trigonal Ti2VSSe5 in P3m1, trigonal ([11-20], [1-100] shear strain component = +1.5%) was studied in LDA, where its net magnetization equals 0.11 μB per atom. Within rSCAN, trigonal NiCu in P3m1, trigonal (pressure: 2 GPa) is found to have a net magnetization of 0.28 μB per atom. Experimentally, unstrained BaFeO3 (cubic perovskite, Pm-3m) has a saturation moment per atom of 0.7 μB (powder, in a saturating field, magnetisation). Within LDA, cubic BaFeO3 in Pm-3m (+2.4% uniaxial strain along [111]) is found to have a net magnetization of 0.70 μB per atom. tetragonal LiFe2B2 in I4/mmm, tetragonal (cell parameters taken from MgFe2B2) was studied in HISS, where its net magnetization equals 0.00 μB per atom. Within HSE06+D3, cubic C4H12Br4FeP in F-43m, cubic ((001) biaxial strain, ε = -1%) is found to have a net magnetization of 0.23 μB per atom. As measured, Sr2FeMoO6 (tetragonal double perovskite, I4/m) has a saturation moment per atom of 0.37 μB (polycrystal, 8.8% Fe/Mo antisite disorder, magnetisation curve). Within rev-vdW-DF2, tetragonal Sr2FeMoO6 in P4/mmm, tetragonal is found to have a net magnetization of 0.33 μB per atom. Ni3In in P63/mmc (-2.4% uniaxial strain along [0001]) was studied in HSE06, where its net magnetization equals 0.42 μB per atom. rhombohedral RbCeS2 in R-3m, rhombohedral ([11-20], [0001] shear strain component = +4.5%) was studied in r2SCAN, where its net magnetization equals 0.25 μB per atom. TiCo7 in P-6m2 (+1.5% biaxial strain in the (0001) plane, other dimensions held) was studied in v2-sregTM (remark: doubtful), where its net magnetization equals 1.11 μB per atom. rhombohedral MnO in R3m, rhombohedral was studied in r2SCAN (remark: not the ground state), where its net magnetization equals 2.50 μB per atom. Ta2Mn3Ge in R-3m (spins 120° order) was studied in PBEsol, where its net magnetization equals 0.00 μB per atom. Within mBJ, perovskite TlMnF3 (ε = +2% along [001], all other strain components zero) is found to have a net magnetization of 0.00 μB per atom.